Simulation summary

compound & space group & system & functional & remark & result & experimental value \\
\hline
CdAu2Al & Cm & - & DFT (PBEsol) & - & volume 17.4 Å3/atom & - \\
As2CsMg4P & P4/mmm & at 3 GPa & DFT (PBEsol) & - & volume 23.5 Å3/atom & - \\
K2Ag2TiSe4 & C222 & - & DFT (PBEsol) & without LO-TO splitting & highest optical phonon frequency at Γ 324 1/cm & - \\
β-GaSe & P63/mmc & at 2 GPa & r2SCAN+D3(BJ) & doubtful: the differences between the cells may be largely numerical noise or rounding; without LO-TO splitting & highest optical phonon frequency at Γ 324 1/cm & GaSe (hexagonal layered (beta), P63/mmc) at ambient pressure: highest zone-centre phonon 306.4 cm⁻¹ (single crystal, Raman scattering) \\